First-principles data

HSE06 gives Be3HgZn2Te6 (P3m1, trigonal) a calculated widest band gap in the vicinity of the Fermi level of 1.537 eV and a calculated energy gap between occupied and unoccupied states of 1.537 eV.
HSE06 predicts that a neutral vacancy on the N sublattice (V_N) (site 1 of 3) in Sr2LaNbN4 (Pmn2_1, orthorhombic) (32-atom cell) has a calculated widest band gap in the vicinity of the Fermi level of 1.039 eV, a calculated energy gap between occupied and unoccupied states of 0.400 eV and a total magnetic moment per cell of 1 Bohr magnetons.
MS1 predicts that a Ru-on-Mg substitution (Ru_Mg) in ilmenite-type MgTiO3 (1 in 8) has a calculated widest band gap in the vicinity of the Fermi level of 2.234 eV and a calculated energy gap between occupied and unoccupied states of 1.478 eV. Measurements on undoped MgTiO3 (R-3) find a band gap of 3.7 eV (298 K).
HSE06 predicts that MgAg2TiS4 (I-4, tetragonal) has a calculated widest band gap in the vicinity of the Fermi level of 2.433 eV and a calculated energy gap between occupied and unoccupied states of 2.433 eV.
HSE06 predicts that SrMoF6 (P312, trigonal) (remark: doubtful) has a calculated widest band gap in the vicinity of the Fermi level of 2.277 eV.
vdW-DF gives MgAs2 (I4_122, tetragonal) a calculated widest band gap in the vicinity of the Fermi level of 1.163 eV and a calculated energy gap between occupied and unoccupied states of 1.163 eV.
HSE06 predicts that a Cl-on-O substitution (Cl_O) in Zn2OS (I-42d, tetragonal) (1 in 10) has a calculated widest band gap in the vicinity of the Fermi level of 2.424 eV and a calculated energy gap between occupied and unoccupied states of 0.000 eV. Experiment gives ZnO0.5S0.5 (alloy) a band gap of 2.6 eV (films by pulsed laser deposition and ALD).
PBEsol0 gives post-titanite CaGe2O5 a calculated widest band gap in the vicinity of the Fermi level of 5.863 eV and a calculated energy gap between occupied and unoccupied states of 5.863 eV.
HSE12 predicts that a neutral vacancy on the O sublattice (V_O) (site 3 of 3) in FeTeO3F (P2_1/c, monoclinic) (48-atom cell) (remark: not the ground state; doubtful) has a calculated widest band gap in the vicinity of the Fermi level of 1.424 eV.
r²SCAN+rVV10 gives Be2Ge2PAs3 (C2, monoclinic) a calculated widest band gap in the vicinity of the Fermi level of 0.890 eV and a calculated energy gap between occupied and unoccupied states of 0.890 eV.
HSE06 predicts that 2H-AgAlO2 has a calculated widest band gap in the vicinity of the Fermi level of 2.924 eV and a calculated energy gap between occupied and unoccupied states of 2.924 eV. In experiments on AgAlO2 (orthorhombic β, Pna21), the band gap is 2.95 eV.
DD-r²SCANH predicts that a Be-on-Sn substitution (Be_Sn) in ilmenite-type ZnSnO3 (1 in 8) has a calculated widest band gap in the vicinity of the Fermi level of 2.431 eV, a calculated energy gap between occupied and unoccupied states of 1.759 eV, a total magnetic moment per cell of 2 Bohr magnetons and a max. atomic spin moment m_s of 0.515 Bohr magnetons. Experiment gives undoped ZnSnO3 (R-3) a band gap of 3.7 eV (powder, optical absorption).
PBEsol+U gives a Hf-on-La substitution (Hf_La) (site 1 of 2) in La4MnOSe6 (P6_3mc, hexagonal) (1 in 8) (remark: doubtful: the moment doesn't fit the electron count, so bands are partly filled on this k-mesh) a calculated widest band gap in the vicinity of the Fermi level of 1.576 eV and a calculated energy gap between occupied and unoccupied states of 0.000 eV.
HSE06 predicts that a Bi-on-S substitution (Bi_S) in CuAu-type CuInS2 (1 in 16) has a calculated widest band gap in the vicinity of the Fermi level of 0.694 eV, a calculated energy gap between occupied and unoccupied states of 0.694 eV, a total magnetic moment per cell of 1 Bohr magnetons and a max. atomic spin moment m_s of 0.234 Bohr magnetons. When undoped CuInS2 (chalcopyrite, I-42d) is measured, the band gap is 1.53 eV.
RS-DDH predicts that Ca6SnO8 (Fm-3m, cubic) has a calculated widest band gap in the vicinity of the Fermi level of 5.753 eV and a calculated energy gap between occupied and unoccupied states of 5.753 eV.
HSE06 gives a neutral Si-on-Ge antisite in GeSi5 (P63mc) (48-atom cell) a calculated widest band gap in the vicinity of the Fermi level of 0.960 eV and a calculated energy gap between occupied and unoccupied states of 0.960 eV.
HISS predicts that Pb8S5Se3 (P-1, triclinic) has a calculated widest band gap in the vicinity of the Fermi level of 0.995 eV and a calculated energy gap between occupied and unoccupied states of 0.995 eV.
HSE06 gives a neutral vacancy on the Se sublattice (V_Se) (site 1 of 7) in Pb6Sn2Se7Te (Pm, monoclinic) (32-atom cell) a calculated widest band gap in the vicinity of the Fermi level of 0.556 eV and a calculated energy gap between occupied and unoccupied states of 0.556 eV.
DD-r²SCANH gives a Sn-on-vanadium substitution (Sn_V) in monoclinic LaVO4 (1 in 4) a calculated widest band gap in the vicinity of the Fermi level of 3.811 eV, a calculated energy gap between occupied and unoccupied states of 3.811 eV, a total magnetic moment per cell of 1 Bohr magnetons and a max. atomic spin moment m_s of 0.834 Bohr magnetons. Measurements on undoped LaVO4 (monoclinic monazite, P21/c) find a band gap of 3.5 eV (powder).
B1WC gives P substituting for N in chalcopyrite ZnSnN2 (I-42d) (1 in 16) a calculated widest band gap in the vicinity of the Fermi level of 0.776 eV and a calculated energy gap between occupied and unoccupied states of 0.776 eV.
DD-RSH-CAM gives a neutral vacancy on the S sublattice (V_S) (next to 1 Mg and 3 Zn) in MgZn2S3 (P31m, trigonal) (36-atom cell) a calculated widest band gap in the vicinity of the Fermi level of 3.576 eV and a calculated energy gap between occupied and unoccupied states of 3.576 eV.
HSE06 gives a Si-on-Al substitution (Si_Al) in In4AlP4As (I-4m2, tetragonal) (1 in 5) a calculated widest band gap in the vicinity of the Fermi level of 1.350 eV and a calculated energy gap between occupied and unoccupied states of 0.000 eV.
GW (G0W0 from r²SCAN) gives CuInTe2 (I-42d) a calculated widest band gap in the vicinity of the Fermi level of 0.517 eV and a calculated energy gap between occupied and unoccupied states of 0.517 eV. In experiments on it, the band gap is 0.95 eV.
HSE06 gives Ti substituting for In (site 1 of 3) in ScIn3S6 (R3) (1 in 12) (remark: doubtful) a calculated widest band gap in the vicinity of the Fermi level of 1.660 eV and a calculated energy gap between occupied and unoccupied states of 1.660 eV.
HSE06 predicts that a Pb-on-In substitution (Pb_In) (site 1 of 2) in In4Al3N7 (I-4m2, tetragonal) (12.5% Pb) has a calculated widest band gap in the vicinity of the Fermi level of 1.080 eV and a calculated energy gap between occupied and unoccupied states of 0.000 eV.
RS-DDH gives a neutral S vacancy (site 2 of 2) in MgHgS2 (Pmc21) (32-atom cell) a calculated widest band gap in the vicinity of the Fermi level of 2.710 eV and a calculated energy gap between occupied and unoccupied states of 2.710 eV.
HSE06 predicts that S substituting for Te (next to 2 Cd and 2 Hg) in Cd5Hg3Te8 (P-4) (6.25% S) has a calculated widest band gap in the vicinity of the Fermi level of 0.850 eV and a calculated energy gap between occupied and unoccupied states of 0.850 eV.
HSE06 predicts that a Cd-on-Al substitution (Cd_Al) in tialite (Al2TiO5) (1 in 12) has a calculated widest band gap in the vicinity of the Fermi level of 3.447 eV, a calculated energy gap between occupied and unoccupied states of 1.063 eV, a total magnetic moment per cell of 1 Bohr magnetons and a max. atomic spin moment m_s of 0.231 Bohr magnetons.
DD-PBE0 predicts that BaTa6O16 (Amm2, orthorhombic) has a calculated widest band gap in the vicinity of the Fermi level of 3.962 eV and a calculated energy gap between occupied and unoccupied states of 3.962 eV.
MS0 gives Zr substituting for Sc (site 2 of 3) in Y2Sc3AlN6 (C2) (1 in 12) a calculated widest band gap in the vicinity of the Fermi level of 0.814 eV and a calculated energy gap between occupied and unoccupied states of 0.000 eV.
HSE06 predicts that a Ta-on-vanadium substitution (Ta_V) in zircon-type ScVO4 (1 in 6) has a calculated widest band gap in the vicinity of the Fermi level of 4.292 eV and a calculated energy gap between occupied and unoccupied states of 4.292 eV. When undoped ScVO4 (I41/amd) is measured, the optical gap is 3.49 eV (77 K, lowest band of the luminescence excitation spectrum).
r²SCAN0 gives a neutral vacancy on the O sublattice (V_O) (next to 4 Zn) in MgCd2Zn2O5 (I-4m2, tetragonal) (50-atom cell) a calculated widest band gap in the vicinity of the Fermi level of 2.476 eV and a calculated energy gap between occupied and unoccupied states of 2.476 eV.